formula  symmetry  case  method  remark  result  experimental value
CaI2  -  Br substituting for I in a sheet, 1 in 24  TM  -  ionization energy 6.9 eV  -
V$_2$CS  R$\bar{3}$m, no. 166  P$_{\mathrm{S}}$, 1 of 7 replaced  r2SCAN+SOC  -  ΔE$_{sub}$ 0.8 eV  -
LaTaN$_2$O  P2$_1$/m, no. 11  C$_{\mathrm{N}}$ (4-fold site), 1 of 12 replaced  r2SCAN+D3(BJ)  -  ΔE$_{sub}$ 4.2 eV  -
RhAuCuZn  F$\bar{4}$3m, no. 216  (110) slab, 6.4 Å thick film  r2SCAN+D3(BJ)+SOC  -  surface energy per unit area 2.0 J/m2  -
Bi2SSeTe  P2_1/m  -  PET-OMat-S (machine-learned potential)  doubtful: it includes the strain energy of another functional's geometry  formation enthalpy -0.3 eV atom⁻¹  -
MnCo$_2$Ga$_3$  P4/mmm, no. 123  (110) slab, 5.9 Å thick film  r2SCAN meta-GGA  doubtful  work function φ 4.7 eV  -
Sr2Cu3O5  Cmmm  (100) surface, 3.9 Å film  MACE-MPA-0 (machine-learned potential)  -  surface energy per unit area 0.9 J/m2  -
FePd$_2$Ni  P2/m, no. 10  Ni$_{\mathrm{Pd}}^{0}$ (next to 2 Fe, 4 Ni and 6 Pd), vs. pure elements, 32 atoms/cell  DFT-LDA  doubtful: it includes the strain energy of another functional's geometry  energy of formation 0.3 eV  -
CoNiAs  F$\bar{4}$3m, no. 216  -  r2SCAN meta-GGA  -  density of states within about 0.2 eV of the Fermi energy 0.741 states/eV per atom; mean Fermi velocity ⟨v$_F$⟩ 3.137 10⁵ m/s  -
Ba$_2$YbBiO$_6$  R$\bar{3}$, no. 148  -  r2SCAN+rVV10  -  density of states within about 0.4 eV of the Fermi energy 1.176 states/eV per atom  -
TiVGe  I4/mmm, no. 139  v$_{\mathrm{Ge}}^{0}$, 30-atom supercell  r2SCAN-L  -  density of states within about 0.4 eV of the Fermi energy 0.738 states/eV per atom  -
Cs$_2$BiF$_6$  P$\bar{3}$m1, no. 164  V$_{\mathrm{F}}^{0}$, 27-atom supercell  HSE06 hybrid DFT  doubtful: the average over energy may be far from the value at the Fermi level itself, and can even change the other way  density of states within about 0.4 eV of the Fermi energy 0.018 states/eV per atom  -
potassium dimolybdate (K$_2$Mo$_2$O$_7$)  P$\bar{1}$, no. 2  S$_{\mathrm{O}}$ (site 3 of 7), 1 of 28 replaced  PBEsol+DMFT  -  largest screened d-shell local moment in the paramagnetic phase 0.000 μB; largest instantaneous d-electron local moment 1.615 μB  -
Al3AsSb2  I-4m2  (100) surface, 4.3 Å film  HSE06 hybrid DFT  -  ionization energy 5.6 eV  -
Ga$_2$SeS  P2/m, no. 10  2D form, N = 2 layers  GW (G0W0 from PBEsol)  -  calculated bandgap 3.0 eV  -
PdNi$_3$  R$\bar{3}$m, no. 166  (10$\bar{1}$0) slab, 3.7 Å thick film  SOGGA  -  density of states within about 0.2 eV of the Fermi energy 1.903 states/eV per atom; spin polarisation near the Fermi level -75.00 %; largest single-site spin moment (m$_{max}$) 0.861 μB  -
ScMnGe  Pnma  -  MACE-MPA-0 (machine-learned potential)  not the ground state  Hill shear modulus 53.67 GPa; isotropic Young's modulus in the Voigt–Reuss–Hill (VRH) scheme 133.8 GPa; highest Γ-point phonon frequency of the simulation cell 230.8 1/cm; isotropic Poisson ratio (VRH) 0.247; isotropic aggregate V$_P$ 5.290 km s⁻¹; polycrystalline transverse sound velocity 3.068 km s⁻¹  -
ZrSnS4  P21  V substituting for Zr, 1 in 4  B3LYP  -  calculated largest energy gap near the Fermi level 1.601 eV; calculated HOMO-LUMO gap 1.601 eV; total spin moment per cell 1 μB; largest single-site spin moment (m$_{max}$) 1.113 μB  -
Ni$_2$In$_2$Bi  P3m1, no. 156  Ni$_{\mathrm{Bi}}^{0}$, 30-atom supercell  HSE06 hybrid DFT  -  density of states within about 0.4 eV of the Fermi energy 0.363 states/eV per atom  -
CuSn2As3  Cc  -  GGA-PBEsol  -  B$_0$ 63 GPa  -
Nb$_2$CSi  P6$_3$/mmc, no. 194  Hf$_{\mathrm{Nb}}$, 1 of 16 replaced  AM05  -  density of states within about 0.4 eV of the Fermi energy 0.382 states/eV per atom  -
In$_2$GaAs$_3$  C222$_1$, no. 20  (110) slab, 5.7 Å thick film  HSE06 hybrid DFT  -  calculated E$_g$^dir 1.149 eV  -
Ca2Ag  -  (10-10) film, about 7 Å thick  HSEsol  -  work function φ 2.8 eV  -
Ca$_2$Pd$_3$AuSi$_4$  P$\bar{4}$m2, no. 115  Cu$_{\mathrm{Au}}$, 1 of 4 replaced  r2SCAN meta-GGA  -  ΔE$_{sub}$ 0.2 eV  -
MgBi$_2$O$_4$  C2/m, no. 12  (010) slab, 5.0 Å thick film  r2SCAN meta-GGA  -  calculated bandgap 1.9 eV  -
Cu$_2$InAlS$_4$  I$\bar{4}$2m, no. 121  (100) slab, 10.8 Å thick film  PET-MAD-S 1.6 (machine-learned potential)  -  surface energy per unit area 1.0 J/m2  -
InGa3P2Sb2  R3m  neutral Sb vacancy (next to 1 Ga and 3 In), 32-atom cell, from the pure elements  SCAN+rVV10  doubtful: it includes the strain energy of another functional's geometry  energy of formation 1.1 eV  -
Ba3LaO4  I4/mmm  -  SevenNet-l3i5 (machine-learned potential)  -  Hill shear modulus 25.75 GPa; isotropic Young's modulus in the Voigt–Reuss–Hill (VRH) scheme 67.72 GPa; C11 116.4 GPa; C12 53.92 GPa; C13 50.36 GPa; C33 56.54 GPa  -
Mg2Y  I41/amd  (001) surface, 20.6 Å film  SevenNet-0 (machine-learned potential)  -  surface energy per unit area 0.6 J/m2  -
ZrSnS3Se  P1  W substituting for Sn (5-fold site), 1 in 4  rVV10  -  ΔE$_{sub}$ -0.4 eV  -
LaZr2Ga2  I4/mmm  neutral Ga-on-La antisite, 25-atom cell, from the pure elements  MACE-MPA-0 (machine-learned potential)  -  energy of formation 2.4 eV  -
HoCr$_6$Ge$_6$  P6/mmm, no. 191  -  GGA-PBEsol  -  cell parameter a 5.031 Å; c 8.221 Å  a = 5.149, c = 8.262 Å (diffraction)